Calculated properties

r2SCAN+rVV10 gives SrSnBrF3 (P4/nmm, #129) a ΔH_f of -2.85 eV atom⁻¹.

r2SCAN meta-GGA predicts that marcasite-type RuSb2 (Pnnm, #58) has a ΔH_f of -0.29 eV atom⁻¹. Experiment gives it a formation enthalpy of -50.39 kJ/mol (powder, high-temperature direct synthesis calorimetry).

r2SCAN+rVV10 predicts that SeO2 (Pmc21, #26) has a ΔH_f of -0.70 eV atom⁻¹. In the lab, SeO2 (P42/mbc) shows a formation enthalpy of -225.35 kJ/mol, or -0.77853 eV/atom (298 K).

r2SCAN meta-GGA predicts that Ra3Ho4O9 (R32, #155) has a ΔH_f of -3.46 eV atom⁻¹.

r2SCAN meta-GGA predicts that Li3Sn (R-3m, #166) has a ΔH_f of -0.43 eV atom⁻¹.

r2SCAN meta-GGA gives Cu5P2 (Ibam, #72) a ΔH_f of -0.03 eV atom⁻¹.

r2SCAN meta-GGA predicts that ScIrSb (Pnma, #62) has a ΔH_f of -0.89 eV atom⁻¹.

r2SCAN meta-GGA predicts that LiCu2VS4 (P-42m, #111) has a ΔH_f of -0.89 eV atom⁻¹.

r2SCAN+rVV10 gives AgAlGeTe4 (I-4, #82) a ΔH_f of -0.25 eV atom⁻¹.

r2SCAN+rVV10 gives Bi3SnIF (P-3m1) a ΔH_f of -0.65 eV atom⁻¹.

optB86b-vdW predicts that Te3I2 (C2/m, #12) has a ΔH_f of 0.01 eV atom⁻¹.

DFT (PBE) gives YbZr3Ag2 (P4/mmm, #123) a ΔH_f of -0.12 eV atom⁻¹.

r2SCAN+U gives Bi2CoAlO6 (R3) a ΔH_f of -1.77 eV atom⁻¹.

r2SCAN+rVV10 predicts that NaHgSbSe3 (P213, #198) has a ΔH_f of -0.53 eV atom⁻¹.

r2SCAN meta-GGA gives ZnGaO(AsO4) (C2/c) a ΔH_f of -1.65 eV atom⁻¹.

vdW-DF-cx gives NaYI4 (P2/m, #10) a ΔH_f of -1.37 eV atom⁻¹.

r2SCAN+rVV10 gives ScAuSi (P-6m2, #187) a ΔH_f of -0.81 eV atom⁻¹.

r2SCAN meta-GGA gives Ti7C (P-3m1, #164) a ΔH_f of -0.23 eV atom⁻¹.

optB86b-vdW gives HgBr2 (Cmc21, #36) a ΔH_f of -0.43 eV atom⁻¹. Measurements on it find a formation enthalpy of -40.8 kcal/mol (single crystal, 298 K).

r2SCAN meta-GGA predicts that Ba2SmTaO6 (I4/m, #87) has a ΔH_f of -3.42 eV atom⁻¹.

r2SCAN meta-GGA gives SrRh2Bi2 (I4/mmm) a ΔH_f of -0.42 eV atom⁻¹.

r2SCAN meta-GGA gives AlSiCN (R3m, #160) a ΔH_f of -0.93 eV atom⁻¹.

r2SCAN+rVV10 gives Ba4AsNTe (I4mm, #107) a ΔH_f of -1.35 eV atom⁻¹.

HSE06 hybrid DFT gives Mg2ZnPN (P4/mmm, #123) a ΔH_f of -0.52 eV atom⁻¹.